With r2SCAN+rVV10, we obtain for AuBr (F-43m, no. 216) a formation energy of 0.23 eV/atom. In the lab, AuBr (P42/ncm) shows a formation enthalpy of -14 kJ/mol (powder, 298.15 K, evaluated thermochemical table). With revTPSS, we obtain for Ta2VRh (Fm-3m, no. 225) a formation energy of -0.25 eV/atom. Calculations on AgHg2GaS4 (I-42m, no. 121) with r2SCAN+rVV10 yield a formation energy of -0.41 eV/atom. Calculations on apatite-type Pb3Y2Si3O12 with r²SCAN yield a formation energy of -2.80 eV/atom. Calculations on Sc2SnS4 (Pnma, no. 62) with r²SCAN yield a formation energy of -1.67 eV/atom. With r2SCAN+rVV10, we obtain for HgGaGeSi4As3 (P1, no. 1) a formation energy of -0.05 eV/atom. With r²SCAN, we obtain for Zn3(PO4)2 (P21/c) a formation energy of -2.09 eV/atom. In experiments on Zn3(PO4)2 (phase not stated), the formation enthalpy is -2892 kJ/mol, or -2.306 eV/atom (298 K). Calculations on LaCu2O4 (C2/c) with r2SCAN+U yield a formation energy of -1.87 eV/atom. With r2SCAN+rVV10, we obtain for HgCd2BeTe4 (I-42m, no. 121) a formation energy of -0.40 eV/atom. With r²SCAN, we obtain for Ga6Ge4O15 (P3, no. 143) a formation energy of -1.84 eV/atom. With r²SCAN, we obtain for RbSnF3 (Pnma, no. 62) a formation energy of -2.70 eV/atom. Calculations on TlSbO2 (P2/c, no. 13) with r²SCAN yield a formation energy of -1.19 eV/atom.